First-principles data

Compound, Space group, Functional, Computed E_gap [eV], measured
2H-WS2, #194, rev-vdW-DF2, 1.0, band gap = 1.35 eV (2H)